crystal  symmetry  case  experiment  method  remark  result
α-germanium(II) telluride  -  +4.5% shear strain between [1-100] and [11-20]  -  AM05  doubtful: the gap is so narrow that the bands may be crossed or inverted  calculated Eg (direct) 0.611 eV
Zn2TlKAs2  P-3m1, No. 164  on the lattice of KTlZn2P2  -  DFT-HSE06  -  calculated Eg (direct) 1.613 eV
indium(II) sulfide (InS)  Pnnm, No. 58  -  smallest direct gap = 2.58 eV (orthorhombic, single crystal, 10 K, optical absorption)  DFT-r2SCAN  -  calculated Eg (direct) 2.125 eV
GaHgCl4  P-1, No. 2  +2.4% uniaxial strain along [100], other dimensions held  -  r²SCAN+D3(BJ)  -  calculated Eg (direct) 3.259 eV
ordered Mg0.25Cd0.75Se0.25Te0.75  P3m1, No. 156  -  -  HSEsol  -  calculated Eg (direct) 1.288 eV; 50th-percentile optical transition energy 5.228 eV
SnHf2S4Se2  P3m1, No. 156  at 2 GPa  -  HSE06+D3  -  calculated Eg (direct) 2.030 eV; hole eff. mass (directional harmonic avg.) 0.329 m_e
zinc-blende aluminium nitride  -  at 3 GPa  AlN (F-43m): smallest direct gap = 5.93 eV (film, spectroscopic ellipsometry)  LAK  -  calculated Eg (direct) 5.404 eV
BT2 (BaTi2O5)  Pnma, No. 62  +0.8% uniaxial strain along [010]  -  B1WC  -  calculated Eg (direct) 4.467 eV
half-Heusler NiLuSb  -  -  -  WC  -  calculated Eg (direct) 1.219 eV
ordered Ag2ZnSn0.5Si0.5O4  P1, No. 1  -2.4% biaxial strain in the (100) plane, other dimensions held  -  DFT-HSE06  -  calculated Eg (direct) 1.675 eV; total energy per atom referenced to zero strain 11.88 meV/atom; average in-plane stress (tensile positive) -5.563 GPa
Cs2NaScCl6 double perovskite  Fm-3m  -  -  DFT-r2SCAN  -  calculated Eg (direct) 4.397 eV
C10H14O4Pt  P-1  -2.4% biaxial strain in the (001) plane  -  DD-RSH-CAM  -  calculated Eg (direct) 5.529 eV
FeSeO  P21/c, No. 14  +1.2% biaxial strain in the (100) plane  -  DFT-HSE06  doubtful: the k-points may have missed a band edge, or a crossing of bands  calculated Eg (direct) 3.062 eV
ZrMoWO8  Cm  -0.75% uniaxial strain along [010]  -  GW (G0W0 from HSE06)  -  calculated Eg (direct) 5.057 eV
ZrSc2PbO6  R32, No. 155  -  -  QSGW  -  calculated Eg (direct) 4.442 eV
Ga3SiCP2N  Pm, No. 6  -  -  WC  -  calculated Eg (direct) 0.437 eV
ZrS2O6  P-3m1  on the lattice of ZrSe2O6  -  GW (G0W0 from r²SCAN)  -  calculated Eg (direct) 5.492 eV
BiLuC3N6  R3, No. 146  +2% biaxial strain in the (0001) plane  -  DFT-r2SCAN  -  calculated Eg (direct) 3.306 eV
C2N2Se3  Pnma, No. 62  -  -  r²SCAN+D4  -  calculated Eg (direct) 2.215 eV
ordered NaO4I0.5Br0.5  I-4m2, No. 119  -  -  DD-r²SCANH  -  calculated Eg (direct) 6.658 eV
Ca2AsH  P4/nmm, No. 129  -  -  DFT-HSE06  -  calculated Eg (direct) 2.228 eV; Hill shear modulus 37.54 GPa; Young's modulus E in the Hill approximation 90.20 GPa; C11 90.03 GPa; C12 32.08 GPa; C13 17.71 GPa
MgCaGe  P-62m, No. 189  +2.4% uniaxial strain along [0001], other dimensions held  -  PBE0  doubtful: the run may have ended in a false, metastable or unconverged electronic or spin state  calculated Eg (direct) 0.473 eV; 50th-percentile optical transition energy 2.786 eV
strontium metatantalate (SrTa2O6)  P-31m, No. 162  +1.2% biaxial strain in the (10-10) plane  unstrained SrTa2O6 (orthorhombic, Pnma): band gap = 4.4 eV  DFT-HSE06  -  calculated Eg (direct) 6.026 eV; total energy per atom referenced to zero strain 1.829 meV/atom; average in-plane stress (tensile positive) 1.896 GPa
GeCl2F3I  Cmce, No. 64  at 0.5 GPa  -  vdW-DF2  -  calculated Eg (direct) 1.549 eV
LaAlP2O6  R-3m  at 15 GPa  -  QSGW  doubtful: the k-points may have missed a band edge, or a crossing of bands  calculated Eg (direct) 6.361 eV
SrGeBr6  R-3m  -  -  DFT-HSE06  doubtful: it relaxed to a cell whose proportions differ from the given one's by over 8%  calculated Eg (direct) 2.150 eV; C11 1.47 GPa; C12 0.53 GPa; C13 1.87 GPa; C33 41.91 GPa; C44 1.14 GPa
silver tantalate (AgTaO3)  Pm-3m, No. 221  -  -  DFT-HSE06  -  calculated Eg (direct) 3.685 eV; hole eff. mass (directional harmonic avg.) 1.508 m_e; Hill shear modulus 105.8 GPa; Young's modulus E in the Hill approximation 275.0 GPa; C11 468.7 GPa; C12 107.8 GPa
Ca3SiO  Imma  +1% uniaxial strain along [100]  unstrained Ca3SiO (Imma): band gap = 0.87 eV (powder, diffuse reflectance)  evGW@r²SCAN  -  calculated Eg (direct) 0.929 eV
C12H8AuN5O3  C2, No. 5  -  -  r²SCANh  -  calculated Eg (direct) 2.257 eV
Sn2HfSSe5  P3m1, No. 156  -  -  HSE06+D3  -  calculated Eg (direct) 1.744 eV
C6H9N3Te2  P21  -  -  SCAN0  -  calculated Eg (direct) 2.944 eV
SrRaSTe  R3m, No. 160  on the lattice of BaSrSTe  -  DFT-HSE06  -  calculated Eg (direct) 2.879 eV; hole eff. mass (directional harmonic avg.) 0.478 m_e; Hill shear modulus 23.52 GPa; Young's modulus E in the Hill approximation 59.99 GPa; C11 71.51 GPa; C12 26.32 GPa